First-principles data

Ba2BeN2 (space group I4/mmm, tetragonal); r2SCAN meta-GGA; atomic volume 20.4 Å3/atom
Ag2CuIn (space group P4/mmm, tetragonal); DFT (PBEsol); atomic volume 16.4 Å3/atom
MgScPt (space group Cmcm), -1.5% biaxial strain in the (001) plane; DFT (PBEsol); density of states within about 0.2 eV of the Fermi energy 0.626 states/eV per atom; strain energy 4.787 meV/atom; ⟨σ∥⟩ (tension positive) -2.809 GPa
CdZn2In2O6 (space group R3m, rhombohedral), +1.5% biaxial strain in the (11-20) plane; DFT (PBEsol); lowest zone-centre optic mode frequency (negative when imaginary) 42.41 cm^-1
CoNiTe2O2 (space group P4mm, tetragonal); LDA+U; density of states within about 0.4 eV of the Fermi energy 0.482 states/eV per atom; spin polarization ratio near the Fermi energy 19.04 %; maximum local spin moment 2.177 Bohr magnetons
Ca3Al2Se6 (space group R3); r2SCAN+rVV10; atomic volume 27.7 Å3/atom
NaIrS2 (space group R3m, rhombohedral); r2SCAN meta-GGA; atomic volume 18.1 Å3/atom
MgIrCuGa (space group F-43m); HSE12s; lowest zone-centre optic mode frequency (negative when imaginary) 109.5 cm^-1
NaSrSCl (space group R3m, rhombohedral); DFT (PBEsol); me* 0.35 m_e
Ti4HfC4 (space group I4/m, tetragonal); HSE06 hybrid DFT; calculated Eg 0.00 eV
CsNaMoCl6 (space group P312, trigonal); r2SCAN meta-GGA; atomic volume 34.2 Å3/atom
Bi2WO6 (space group Aea2, orthorhombic), at 2 GPa; DFT (PBEsol) (remark: without LO-TO splitting); maximum zone-center phonon frequency (no LO-TO splitting) 986 cm^-1 [experiment: Bi2WO6 (orthorhombic Aurivillius, Pca21) at ambient pressure: highest zone-centre phonon = 816 cm⁻¹ (powder, 300 K, Raman)]
Ca4AsSbO (space group I4mm), -0.8% biaxial strain in the (100) plane; HSE06 hybrid DFT; calculated Eg 1.75 eV
HRhS2 (space group Pmn21, orthorhombic), +1% biaxial strain in the (010) plane; r2SCAN+D3(BJ); strain energy 1.806 meV/atom; ⟨σ∥⟩ (tension positive) 1.828 GPa
ZrCu2Ga (space group Fm-3m); DFT (PBEsol); room-temperature resistivity 22.2 micro-ohm cm
InGaP2 (space group P3m1, trigonal), -2.25% uniaxial strain along [1-100]; r2SCAN meta-GGA; a-axis length 3.941 angstrom; lattice constant c 6.640 angstrom; density ρ 4.514 g/cm3; mean NN distance 2.401 angstrom; d_min(Ga–first shell) 2.359 angstrom; distance from Ga to its farthest first-shell neighbor 2.422 angstrom